tetragonal Mg2Zn3O5 (magnesium zinc oxide) (No. 119) (+0.75% [001] uniaxial strain) was studied in PET-MAD-S 1.6 (machine-learned potential), where its volume per atom equals 11.8 A^3/atom.
A 2D sheet of ZrMoS4 (zirconium molybdenum sulfide) (in-plane strain: +2.4%, biaxial) was studied in optB88-vdW, where its conduction band minimum below the vacuum level equals 6.27 eV.
trigonal PbSiP2 (No. 156) (-0.8% isotropic strain within the (0001) plane) was studied in PBE+D3(BJ), where its a-axis length equals 3.691 Å, its length of lattice vector c equals 8.490 Å, its mass per unit volume equals 4.928 g cm⁻³, its average nearest-neighbor distance equals 2.342 Å, its shortest Pb–neighbor distance in the first coordination shell equals 2.625 Å and its maximum first-shell Pb–neighbour separation r_max equals 2.625 Å.
wurtzite ZnTe (P63mc) was studied in LDA, where its E_f equals -0.42 eV per atom. Experimentally, ZnTe (F-43m) has a formation enthalpy of -28.1 kcal/mol (298 K).
monoclinic MgCdZnO3 (magnesium cadmium zinc oxide) (No. 8) (+1.5% (001) biaxial strain, out-of-plane dimension fixed) was studied in rSCAN, where its computed minimum direct band gap equals 1.178 eV.
monoclinic WMo3Te8 (tungsten molybdenum telluride) (No. 6) (-1% [010] uniaxial strain) was studied in PBE+D3(BJ), where its a-axis length equals 6.328 Å, its b equals 3.440 Å, its length of lattice vector c equals 13.43 Å, its mass per unit volume equals 8.499 g cm⁻³, its average nearest-neighbor distance equals 2.731 Å and its shortest Mo–neighbor distance in the first coordination shell equals 2.699 Å.
Within RPBE, alpha-W is found to have an electronic DOS in a window of about ±0.2 eV centered on the Fermi energy of 0.449 states/eV per atom and a mean carrier speed at the Fermi energy of 7.917 10⁵ m/s.
Ge7C (P-43m) was studied in MACE-MPA-0 (machine-learned potential), where its empirically estimated Vickers hardness equals 4.380 GPa, its isotropic aggregate VP equals 4.645 km s⁻¹, its speed of sound (shear waves, polycrystal) equals 2.312 km s⁻¹ and its elastic Debye temperature θD equals 285.0 K.
hexagonal Sc6BiSb (scandium bismuth antimonide) (No. 187) was studied in RPBE, where its electronic DOS in a window of about ±0.2 eV centered on the Fermi energy equals 1.386 states/eV per atom.
Within PBEsol, Bi5Sb3S12 (Pm) is found to have an electron effective mass of 0.54 m₀.
GaS (Fm-3m) (on the lattice of GaSe) was studied in optB88-vdW, where its electronic DOS in a window of about ±0.2 eV centered on the Fermi energy equals 0.549 states/eV per atom.
Within LDA, bronze-phase TiO2 (+1.5% isotropic strain within the (001) plane) (remark: doubtful) is found to have a directional harmonic mean hole mass ⟨1/mh*⟩⁻¹ of 4.132 m₀. As measured, unstrained TiO2 (anatase, I41/amd) has a hole mass of 0.8 m_e.
monoclinic Ga3AlO6 (gallium aluminum oxide) (No. 8) (+3% (001) biaxial strain, out-of-plane dimension fixed) was studied in PBE, where its computed minimum direct band gap equals 1.978 eV. Measurements on Al0.5Ga1.5O3 (alloy, monoclinic beta, C2/m) find a band gap of 5.15 eV (film, XPS energy loss onset).
A 2D sheet of TlGaTe2 (thallium gallium telluride) (-0.75% in-plane uniaxial strain perpendicular to the shortest lattice vector) was studied in revPBE (remark: doubtful), where its IP equals 4.51 eV.
orthorhombic Hf2VN3 (hafnium vanadium nitride) (No. 71) ((001)-layered antiferromagnetic order) was studied in PBEsol, where its electronic DOS in a window of about ±0.4 eV centered on the Fermi energy equals 0.489 states/eV per atom, its highest spin magnetic moment among all atomic sites equals 0.779 Bohr magnetons and its energy difference E − EFM (reference initialized as FM) equals 25.14 meV per V atom.
orthorhombic Ba3Al2Si2 (barium aluminum silicide) (No. 71) (+2% isotropic strain within the (010) plane) was studied in PBE+D3, where its electronic DOS in a window of about ±0.2 eV centered on the Fermi energy equals 0.415 states/eV per atom, its E_strain equals 5.690 meV per atom and its average in-plane stress (tensile positive) equals 1.532 GPa.
Within RPBE, InGa3P4 (R3m) is found to have a computed E_gap of 0.99 eV.
Within r²SCAN+D3(BJ), tetragonal HgSiF6 (No. 123) is found to have a volume per atom of 18.1 A^3/atom.
Within r2SCAN, orthorhombic CsMnSnF7 (cesium manganese tin fluoride) (No. 63) is found to have a net spin moment of 0.00 μB per atom.
Within PBEsol, tetragonal AlGaB2As4 (No. 111) is found to have a C13 of 62.44 GPa, a C33 of 184.6 GPa, a C44 of 76.35 GPa, a Poisson's ratio νH in the Hill approximation of 0.228, an empirically estimated Vickers hardness of 9.638 GPa and an isotropic aggregate VP of 6.116 km s⁻¹.
Within HSE06, Au2BiAlO4 (P-3m1) is found to have a computed E_gap of 0.96 eV.
Within PBEsol, orthorhombic Mn6GaAl intermetallic (No. 65) (+1.6% isotropic strain within the (001) plane) is found to have a net spin moment of 0.40 μB per atom.
Within LDA, greenockite (CdS) is found to have a volume per atom of 24.4 A^3/atom. As measured, it has a volume of 25.12 Å³/atom (diffraction).
hexagonal Mg4As2S (No. 187) (P-6m2 ordering, 100% unlike pairs) was studied in PBE, where its volume per atom equals 26.6 A^3/atom.